Task: estimate the r2SCAN meta-GGA result for zinc-blende GaN (space group F-43m).
Answer: E_form -0.62 eV per atom
As measured, GaN (P63mc) has a formation enthalpy of -130 kJ/mol (a quantity whose measured values have been debated).